Calculated properties

* LaIr2GaSi (lanthanum iridium gallium silicide) (P4/nmm): r²SCAN cell volume per atom 18.1 Å3/atom
* Ge1 Li1 Nd1 O4 (Pbcn), neutral O-site vacancy, at the O-rich extreme: HSE ΔEf 4.17 eV
* ZnBe2Se3 (zinc beryllium selenide) (Cc): r²SCAN mass per unit volume 4.69 g/cm³, decomposition energy (negative if stable) 14 meV atom⁻¹, E_coh per atom 3.67 eV atom⁻¹
* A15 Ta3Sn: r2SCAN, for its lowest face γs 2.04 J m-2, electron work function 4.01 eV
* Ti2NiB2 (titanium nickel boride) (Cmmm): r²SCAN elongation of the equilibrium crystal shape 1.04, flatness of the equilibrium crystal habit 1.07, fractional area of the dominant set of symmetry-equivalent faces on the Wulff polyhedron 37 %, average surface energy of the equilibrium crystal shape 2.788 J m-2, formation energy E_f of 5 nm NPs -0.573 eV atom⁻¹, sphericity of the Wulff shape 0.94
* Sr-Ca-Cu compound SrCa2Cu2 (Cmc21): r²SCAN magnetization M 0.00 μB/atom
* Y-Ir-Ga compound YIrGa3 (Pm-3m): r²SCAN magnetization M 0.00 μB/atom
* Ba2ThHf6O16 (R-3): r²SCAN bulk modulus B 175 GPa
* As4 Ge1 Si1 Zn2 (I-4): HSE computed Eg^dir 1.47 eV, mass per unit volume 4.97 g/cm³, decomposition energy (negative if stable) 0 meV atom⁻¹
* PrPdHg (P-62m), interstitial H: r²SCAN (remark: 4f moments left out) interstitial hydrogen binding energy 0.32 eV, partial atomic volume of a single added H atom 3.6 Å3, change in total magnetization of the cell upon insertion of one H atom 0.00 μB
* Sr2MnAs2 (strontium manganese arsenide) (Cmc21): r²SCAN computed Eg^dir 1.48 eV
* As1 Be1 Ge1 P1 (Cc), Mn-on-Ge substitution: r2SCAN, against HSE06's band edges donor ionization energy 1.28 eV, EA − EV 0.53 eV, depth ΔE of the deepest defect level from the closer of Ec and Ev 0.53 eV
* InWO4 (P2/c), (100) surface: r²SCAN γ_surf 0.61 J m-2
* Al1 Br1 Ca2 O3 (P4/nmm): r²SCAN ΔEf -3.09 eV atom⁻¹
* Cs12SrHg11Sb12Se36 (Cm): HSEsol cell volume per atom 32.6 Å3/atom
* As7 Au1 In24 Se48 (P1): r2SCAN+rVV10 cell volume per atom 27.3 Å3/atom
* KHo(CO3)2 (C2/c): r²SCAN bulk modulus B 65 GPa
* Cu32N (copper nitride) (Pm-3m), non-spin-polarized: r²SCAN mass per unit volume 9.05 g/cm³, E_coh per atom 3.86 eV atom⁻¹, DOS at the Fermi level 0.294 per eV per atom
* ZrTaSi (I4/mmm): r²SCAN computed electronic band gap 0.00 eV
* Ba7Sr8MnO16 (C2/m): r²SCAN ΔEf -2.75 eV atom⁻¹
* K2NaCl3 (potassium sodium chloride) (P-3m1), (10-12) surface plane: r²SCAN γ_surf 0.15 J m-2
* olivine Cd2GeO4: HSE computed electronic band gap 2.83 eV; vs measured: band gap = 3.15 eV (powder, photoelectrolysis spectra)
* CoO2 (C2/m), (10-1) surface, on: cation, u: Co 4: r2SCAN+U with 4 eV on Co Ead of CO on a metal(loid) cation -0.37 eV
* CuCd2GaS4 (copper cadmium gallium sulfide) (I-42m): derived from HSE06, and from the study of doping limits (r2SCAN, against HSE06's band edges) energy span from the hole-doping limit to the electron-doping limit 1.22 eV
* Nb-In compound Nb5In (C2/m), (2 1 -1) surface plane: r²SCAN γ_surf 2.07 J m-2
* As1 Ga3 Se2 Te1 (Cm), (1 1 0) surface plane: r2SCAN+rVV10 γ_surf 0.51 J m-2
* Cs3Zr2I9 (cesium zirconium iodide) (P63/mmc): HSE computed electronic band gap 1.16 eV
* In2HfF6 (indium hafnium fluoride) (P-3m1): a learned potential, on slabs that it relaxed and DFT didn't Wulff-averaged surface energy from slabs optimized by a machine learning interatomic potential without DFT relaxation 0.11 J m-2, area fraction of the dominant facet family in the Wulff shape (MLIP-relaxed slabs, no DFT relaxation) 56 %, Wulff shape flatness (MLIP-relaxed slabs, no DFT relaxation) 2.39, equilibrium crystal shape (ECS) elongation from MLFF-relaxed slabs without DFT relaxation 1, ECS sphericity from MLFF-relaxed slabs without DFT relaxation 0.76
* Ga2Te5 (C2/m), (20-1) surface: r2SCAN+rVV10 γ_surf 0.15 J m-2
* Ge2 K2 O7 Pb2 (P-3): HSE computed electronic band gap 4.13 eV
* Ba1 O1 Pb1 Te1 (Pnma), (0 0 1) surface plane: r²SCAN molecular H2 adsorption energy (DFT, r2SCAN) -0.06 eV
* Mn-Au compound Mn3Au11 (C2/m): r²SCAN G 34 GPa, elastic modulus (E) 93 GPa